- Rb2KI3Br6 in C2/m: PBEsol+D3(BJ) energy of formation -1.46 eV/atom
- Nb2WVSe8 in Cmmm: AM05 (remark: doubtful: it includes the strain energy of another functional's geometry) energy of formation -0.44 eV/atom
- Ag4SeF2 in I4/mmm: HSE06 (remark: doubtful: it includes the strain energy of another functional's geometry) energy of formation -0.62 eV/atom
- LiCd3Ta2Pd18 in I4mm: PBEsol energy of formation -0.37 eV/atom
- Ba4Au2SbP in P2/m: r2SCAN energy of formation -1.02 eV/atom
- LiGaSTe in P3m1: LDA (remark: doubtful: it includes the strain energy of another functional's geometry) energy of formation -0.43 eV/atom
- Tl2In2SbTe3 in Imm2: r2SCAN (remark: doubtful: it includes the strain energy of another functional's geometry) energy of formation -0.24 eV/atom
- Li2HgGeS3Se in P1, P1 order with 50% unlike pairs: AM05 (remark: doubtful: it includes the strain energy of another functional's geometry) energy of formation -0.80 eV/atom
- PdNi2Sn in P4/mmm: LDA (remark: doubtful: it includes the strain energy of another functional's geometry) energy of formation -0.29 eV/atom
- Co2Sn3 in P6_3/mmc: WC (remark: doubtful: it includes the strain energy of another functional's geometry) energy of formation 0.00 eV/atom
- Sr2Sc2O5 in P4/mmm: r2SCAN energy of formation -3.44 eV/atom
- KAuS2 in Cmcm: LDA (remark: doubtful: it includes the strain energy of another functional's geometry) energy of formation -0.60 eV/atom
- Zn3Hg3Se5Te in C2/m: PBEsol energy of formation -0.19 eV/atom
- CsCl-type IrGa in Pm-3m: PET-MAD-S 1.6 (machine-learned potential) energy of formation -0.44 eV/atom; vs expt.: formation enthalpy -86.6 kJ/mol (give or take 0.019, by direct synthesis calorimetry)
- La2Rh3Hg in R-3m: PBEsol energy of formation -0.57 eV/atom
- Pd4In in Imma: HSE06 (remark: doubtful: it includes the strain energy of another functional's geometry) energy of formation -0.46 eV/atom
- CoNi3Pd2 in P3m1: N12 (remark: doubtful: it includes the strain energy of another functional's geometry) energy of formation 0.08 eV/atom
- Rh5Pd2Zn in I4/mmm: MACE-MPA-0 (machine-learned potential) energy of formation -0.02 eV/atom
- Sn4S3Te in Amm2: PBEsol energy of formation -0.38 eV/atom
- MgAg2GeSe4 in I-42m: PBEsol energy of formation -0.41 eV/atom
- Sr2SbI in R-3m: PET-OMat-S (machine-learned potential) energy of formation -1.38 eV/atom
- CuMgAlSe3 in Cm: HSE06 energy of formation -1.00 eV/atom
- NaCrO2 in C2/m: r2SCAN (remark: doubtful: it includes the strain energy of another functional's geometry) energy of formation -2.31 eV/atom; vs expt.: NaCrO2 (R-3m): formation enthalpy -875.3 kJ/mol (298 K)
- Nb2Ni in Fmmm: HSE06 energy of formation -0.08 eV/atom
- Y2Co6Al3B in P-6m2: HSE06 (remark: doubtful) energy of formation -0.35 eV/atom
- C14H14F2N2OZn in P-1: SevenNet-0 (machine-learned potential) (remark: doubtful: it includes the strain energy of another functional's geometry) energy of formation -0.34 eV/atom
- MnPtCoAl in F-43m: SevenNet-0 (machine-learned potential) energy of formation -0.55 eV/atom
- IrMn in P4/mmm: HSE06 energy of formation -0.23 eV/atom
- Ti2Ni in I4/mcm: HSE06 energy of formation -0.21 eV/atom; vs expt.: Ti2Ni (Fd-3m): formation enthalpy -83.68 kJ/mol (298 K)
- Mn7Co in R-3m: PBEsol energy of formation 0.08 eV/atom
- CaLaPd2Pb2 in P-3m1: PBEsol energy of formation -0.66 eV/atom
- AgBa2Fe2N3 in Cc: LDA (remark: doubtful: it includes the strain energy of another functional's geometry) energy of formation -0.71 eV/atom